Crystal	Space group	Case	measured	Functional	Remark	Result
cubic SrF₂	Fm3̄m, cubic	-	-	r2SCAN+rVV10	-	calculated electronic band gap 7.48 eV
Al₂S₃	R3̄c, rhombohedral	-	-	PET-OMAD-S (machine-learned potential)	without LO-TO splitting	highest-frequency Γ mode without LO–TO splitting 405 cm⁻¹
AlScIn₂N₄	R3̄m, rhombohedral	-	-	PBEsol	-	bulk elastic modulus 204 GPa
cubic ZnS	-	(001) biaxial strain, ε = +2.4%	unstrained ZnS (zincblende, F-43m): electron mass = 0.34 m_e (average mass at zone centre)	r2SCAN+D3(BJ)	-	me* 0.19 mₑ
rock-salt KBr	Fm3̄m, cubic	-	band gap = 7.4 eV	HSE06	-	calculated electronic band gap 5.55 eV
HfZr₂C₂N	P3m1, trigonal	-	-	PBE	doubtful: it includes the strain energy of another functional's geometry	ΔEf -1.35 eV/atom
antifluorite Na₂Se	Fm3̄m, cubic	(111) biaxial strain, ε = +0.5%	unstrained Na2Se (Fm-3m): volume = 26.31 Å³/atom (diffraction)	r2SCAN	-	average volume per atom 26.0 Å³/atom
GaAl₂P₂As	I4̄m2, tetragonal	-	-	GFN1-xTB (tight binding)	-	elastic modulus C44 45.06 GPa; Poisson's ratio (Voigt–Reuss–Hill average) 0.282; hardness (Vickers, empirical estimate) 5.248 GPa; longitudinal acoustic velocity (polycrystalline average) 5.887 km/s; transverse acoustic velocity vT in polycrystalline form 3.241 km/s; Debye temperature (elastic) 385.0 K
ordered In₀.₅Al₀.₅N	R3̄m, rhombohedral	-	-	r2SCAN	doubtful	directionally averaged hole effective mass (harmonic mean) 0.703 mₑ
ordered Ge₀.₂₅Si₀.₇₅	P3m1, trigonal	ε_[0001] = -1%, uniaxial	-	Tersoff (force field)	-	ΔE vs. the undeformed cell 1.074 meV/atom; tension-positive uniaxial stress -1.668 GPa
TaAl5	P6322	-	-	PBEsol	-	average volume per atom 16.0 Å³/atom
zinc-blende Si₀.₅Ge₀.₅	F4̄3m, cubic	(001) biaxial strain, ε = -2.4%	Si0.5Ge0.5 (diamond-type random alloy, Fd-3m): highest zone-centre phonon = 490 cm⁻¹ (film, 300 K, Raman scattering)	PBEsol	without LO-TO splitting	highest-frequency Γ mode without LO–TO splitting 425 cm⁻¹
wurtzite CdS	-	-	CdS (F-43m): highest zone-centre phonon = 246 cm⁻¹ (film, 4.1 nm, 100 K, in situ resonant Raman)	PBEsol	without LO-TO splitting	highest-frequency Γ mode without LO–TO splitting 295 cm⁻¹
wurtzite ZnO	P63mc	-1.5% biaxial strain in the (0001) plane	unstrained ZnO (P63mc): band gap = 3.2 eV (300 K)	PBE	-	calculated electronic band gap 0.78 eV
L12 Pt₃Sn	-	-	volume = 16.00 Å³/atom (diffraction)	PBE	-	average volume per atom 16.7 Å³/atom
rutile RuO₂	-	ε_[110] = -0.5%, uniaxial	unstrained RuO2 (tetragonal, P42/mnm): a = 4.51, c = 3.11 Å, density = 6970 kg/m³ (298 K)	PBEsol	-	cell parameter a 4.454 Å; lattice constant c 3.098 Å; density 7.190 g/cm3; mean nearest-neighbour distance 1.930 Å; distance from oxygen to the closest atom in its first coordination shell 1.926 Å; longest center-to-vertex distance in the O coordination polyhedron 1.974 Å